First-principles data

With PBE0, we obtain for beta-SiC a calculated E<sub>g</sub> of 3.02 eV. As measured, it has a band gap of 2.2 eV (β (cubic, diamond-type)). With r²SCAN, we obtain for Sr<sub>2</sub>Nb<sub>2</sub>O<sub>7</sub> (Cmc2<sub>1</sub>) (-1.5% (100) biaxial strain, out-of-plane dimension fixed) a calculated E<sub>g</sub> of 3.15 eV. Measurements on unstrained Sr2Nb2O7 ((110) layered perovskite, Cmc21) find a band gap of 4.1 eV. With WC, we obtain for ordered Sn<sub>0.5</sub>Ge<sub>0.5</sub>Se (Pmn2<sub>1</sub>) (biaxial ε<sub>∥</sub> = -0.8%, (010) plane) a calculated E<sub>g</sub> of 0.25 eV. Calculations on GeSi3 (R3m) (+0.75% biaxial strain in the (0001) plane) with revPBE yield a calculated E<sub>g</sub> of 0.58 eV. With HSE, we obtain for In2PAs (I-42d) a calculated E<sub>g</sub> of 0.72 eV. With PW91, we obtain for TaMnB<sub>2</sub> (Amm2) a calculated E<sub>g</sub> of 0.00 eV. With SCAN, we obtain for CrP<sub>2</sub> (P6/mmm) (remark: not the ground state) a calculated E<sub>g</sub> of 0.00 eV. With GW (G0W0@PBE), we obtain for ordered Ge<sub>0.75</sub>Si<sub>0.25</sub>O<sub>2</sub> (C2) a calculated E<sub>g</sub> of 6.73 eV. Calculations on TiRu<sub>3</sub>Al<sub>6</sub> (Amm2) (biaxial ε<sub>∥</sub> = +1%, (010) plane) with GGA-PBE yield a calculated E<sub>g</sub> of 0.00 eV. Calculations on Ba<sub>2</sub>TiPbO<sub>6</sub> (Fm-3m) with DFT-LDA yield a calculated E<sub>g</sub> of 1.52 eV. Calculations on Mo2S3Se (P3m1) with PBE0@PBE yield a calculated E<sub>g</sub> of 1.83 eV. When Mo2S3Se (alloy, P63/mmc) is measured, the optical gap is 1.79 eV (1 layer, photoluminescence). Calculations on rhombohedral Bi<sub>2</sub>Se<sub>3</sub> (R-3m) with GGA-PBEsol (remark: doubtful: the gap is so narrow that the bands may be crossed or inverted) yield a calculated E<sub>g</sub> of 0.08 eV. In the lab, Bi2Se3 (R-3m) shows a band gap of 0.27 eV (tetradymite, 298 K). With GW (G0W0@PBE), we obtain for CaCl<sub>2</sub> (Fm-3m) a calculated E<sub>g</sub> of 7.64 eV. Experiment gives CaCl2 (Pnnm) a band gap of 10.5 eV (single crystal, XPS and quantum yield). Calculations on Pb<sub>4</sub>SiC<sub>3</sub> (P3m1) (P = 4 GPa) with rev-vdW-DF2 yield a calculated E<sub>g</sub> of 0.00 eV. Calculations on stannite Cu<sub>2</sub>ZnSnS<sub>4</sub> (biaxial ε<sub>∥</sub> = +1.5%, (110) plane) with GGA-PBEsol yield a calculated E<sub>g</sub> of 0.00 eV. Calculations on Zn<sub>5</sub>HgS<sub>3</sub>Te<sub>3</sub> (P3m1) with B3LYP yield a calculated E<sub>g</sub> of 1.28 eV.